Calculated properties

We ran B3LYP on scheelite-type BaMoO4 (I41/a, No. 88) (remark: the highest polar mode's) and found that its TO phonon at Γ is 811 cm⁻¹.
We ran r²SCAN on Pb2MnO4 (P-421c) (remark: in its own antiferromagnetic order) and found that its net magnetic moment is 0.00 μB per atom.
When rock-salt SrS (Fm-3m, No. 225) (on the r2SCAN+D4 structure) is calculated with r²SCAN, the electronic permittivity is 4.29. In experiments on it, the electronic permittivity is 4.4 (rock-salt).
We ran r²SCAN on Ag5IO6 (R-3c, No. 167) and found that its lattice constant a is 5.889 Å and its lattice constant c is 32.604 Å. Measurements on Ag5IO6 (R-3c) find a = 5.937, c = 32.147 Å (diffraction).
When GdVO4 (I41/amd) is calculated with r2SCANh, the volume is 13.7 Å³ per atom. Experiment gives it a volume of 13.86 Å³/atom (293 K, diffraction).
We ran LDA on KEuSiS4 (P21, No. 4) and found that its formation energy is -1.36 eV per atom.
When TbB4 (P4/mbm, No. 127) is calculated with optB88-vdW, the elastic constant C33 is 432 GPa, the elastic constant C44 is 113 GPa and the elastic constant C66 is 133 GPa.
When NaCl-type YSb is calculated with BEEF-vdW, the elastic constant C33 is 142 GPa, the elastic constant C44 is 23.7 GPa and the elastic constant C66 is 23.7 GPa.
When Ba2CoWO6 (Fm-3m) is calculated with revPBE, the lattice constant a is 8.222 Å. Measurements on it find a = 8.108 Å (diffraction).
When Li2ZnGe (F-43m, No. 216) is calculated with HSEsol, the formation energy is -0.36 eV per atom.
When cubic Na2WO4 (on the r2SCAN structure) is calculated with RPA, the formation energy is -2.29 eV per atom. In the lab, it shows a formation enthalpy of -1545 kJ/mol (reaction calorimetry).
We ran MACE-MPA-0 (a learned potential that was trained on PBE), at its own relaxed structure and not DFT's on YNiAl2 (Cmcm, No. 63) and found that its formation energy is -0.65 eV per atom.
We ran GGA-PBEsol on K3B6O10Br (R3m, No. 160) and found that its formation energy is -2.42 eV per atom.
When 3C-SiC (F-43m, No. 216) is calculated with r2SCAN+rVV10, the bulk modulus is 229 GPa. Experiment gives it a bulk modulus of 225 GPa (cubic).
When alpha-BeSO4 is calculated with rev-vdW-DF2, the calculated band gap is 6.86 eV.
We ran r2SCANh on FeI2 (P-3m1, No. 164) and found that its calculated least direct gap is 2.33 eV.
We ran r²SCAN on Bi4Ge3O12 (I-43d) and found that its static dielectric constant is 15.4. Experiment gives it a static permittivity of 16 (eulytine, single crystal).
When Hg7InS6Cl5 (P-1, No. 2) is calculated with GGA-PBEsol, the volume is 25.3 Å³ per atom. Experiment gives it a volume of 25.02 Å³/atom (293 K, diffraction).
When Bi7O5F11 (C2, No. 5) is calculated with HSE06 (remark: it relaxed far from the starting structure), the formation energy is -2.03 eV per atom.
We ran rVV10 on wolframite-type MgWO4 (P2/c, No. 13) (remark: without LO-TO splitting) and found that its highest zone-center phonon frequency is 878 cm⁻¹. When it is measured, the highest zone-centre phonon is 916.8 cm⁻¹ (wolframite, highest Raman-active mode (Ag); infrared modes not listed, Raman spectroscopy).
When TaCl4 (C2/m, No. 12) is calculated with HSE06, the formation energy is -1.43 eV per atom. In the lab, it shows a formation enthalpy of -705 kJ/mol (monoclinic, 298 K).
We ran RPBE on CsCuS6 (P-1, No. 2) (remark: it relaxed far from the starting structure) and found that its formation energy is -0.30 eV per atom.
We ran SCAN on zircon-type TbPO4 and found that its elastic constant C33 is 385 GPa, its elastic constant C44 is 71.9 GPa and its elastic constant C66 is 10.5 GPa.
When CuAl2-type Zr2Ni is calculated with BEEF-vdW, the isotropic shear modulus is 19.4 GPa, the isotropic Young's modulus is 55.1 GPa, the isotropic Poisson's ratio is 0.422, the elastic constant C11 is 158 GPa, the elastic constant C12 is 123 GPa and the elastic constant C13 is 87.8 GPa. When Zr2Ni (I4/mcm) is measured, the C11 is 154.77 GPa (single crystal, 293 K), the C12 is 134 GPa (CuAl2 (C16) type) and the C13 is 85 GPa (CuAl2 (C16) type). When Zr2Ni (I4/mcm) is measured, the Young's modulus is 76.82 GPa (polycrystal, film, nanoindentation).